PBE0@PBE predicts that ZrMo2O8 [P-3m1] has a theoretical min. direct gap of 5.690 eV.

DFT-r2SCAN gives cubic perovskite BaO3Ti a V/N of 12.9 Å³ per atom. As measured, it has a volume of 12.87 Å³/atom (diffraction).

MACE-MPA-0 (machine-learned potential) predicts that the (100) surface of PtNiSi2 [Pmn21] (5.2 Å film) has a specific surface energy of 1.59 J m-2.

PW91 gives the (11-20) face of ordered ZnSe0.5Te0.5 [P3m1] (8.2 Å film) an ionization potential (IP) of 5.55 eV.

PBE+D3(BJ) predicts that antimony replacing selenium (next to 3 Mo) in MoS2Se2Ta [P3m1] (1 in 8) has a substitution energy of 1.77 eV.

TPSS gives the (111) face of β-F2Pb (13.8 Å film) an ionization potential (IP) of 6.58 eV.

DFT (LDA) predicts that Ir3Rh [C2/m] has a density of states within about 0.2 eV of the Fermi energy of 0.968 states/eV per atom and an average Fermi velocity of 5.712 10⁵ m/s.

DFT-r2SCAN predicts that a neutral interstitial oxygen atom in ordered In0.5Ga0.5Te [P2/m] (24-atom cell, from the pure elements) (remark: doubtful: it includes the strain energy of another functional's geometry) has a ΔEf of -1.20 eV.

DFT-r2SCAN predicts that Co3NiSi8 [C2/m] has a density of states within about 0.4 eV of the Fermi energy of 0.244 states/eV per atom.

DFT-PBEsol predicts that the (11-20) face of delafossite AlAuO2 [R-3m] (7.2 Å film) has a theoretical band-gap energy of 0.67 eV.

PBE+rVV10L predicts that AlGaO6Sc2 [R3] (remark: doubtful: it includes the strain energy of another functional's geometry) has a formation enthalpy of -3.01 eV atom⁻¹.

Stillinger-Weber (force field) predicts that Zn2CdS3 [Cmc21] has a V/N of 21.4 Å³ per atom.

DFT-PBE predicts that the (11-20) face of WC-type MoN [P-6m2] (7.2 Å film) has a specific surface energy of 1.90 J m-2.

DFT-r2SCAN predicts that the (11-20) surface of SrCa4S5 [R-3m] (4.0 Å film) (remark: doubtful: it includes the strain energy of another functional's geometry) has a specific surface energy of 0.86 J m-2.

rev-vdW-DF2 predicts that a two-dimensional crystal of Ge2MnTe4 [R3m] (2 layers) (remark: doubtful) has an E_vac − EF of 4.90 eV.

DFT-PBE gives the (11-20) face of CdHgSTe [R3m] (6.7 Å film) a specific surface energy of 0.16 J m-2.

DFT-r2SCAN gives AsBaCu2P [I4mm] a theoretical band-gap energy of 0.00 eV.

DFT-PBE predicts that Ge3NiPt2Ti3 [I-4m2] has a theoretical band-gap energy of 0.67 eV.

DFT-PBE predicts that the (10-10) face of HfN [P6_3/mmc] (10.9 Å film) has a specific surface energy of 2.10 J m-2.

DFT-PBE gives silver replacing zinc (12-fold site) in Ta4Zn5 [I4/mmm] (6.67% Ag) a cell length a of 9.268 angstrom, a cell parameter along the c axis of 3.463 angstrom, a ⟨d⟩ from the doped site to its 12 NNs of 2.926 angstrom and a volume change per atom of 0.763 %.

DFT-PBE gives InAlPSb [P3m1] a formation enthalpy of -0.22 eV atom⁻¹.

DFT-PBEsol predicts that the (10-10) face of LiSbTe2 [P-3m1] (11.1 Å film) has an ionization potential (IP) of 4.98 eV.

rev-vdW-DF2 gives a two-dimensional crystal of ordered HfS0.5Se1.5 [Pm] (2 layers) an ionization potential (IP) of 5.75 eV.

DFT-PBEsol predicts that the (001) surface of MnP-type ZrTe [Pnma] (10.5 Å film) (remark: doubtful: it includes the strain energy of another functional's geometry) has a specific surface energy of 1.21 J m-2.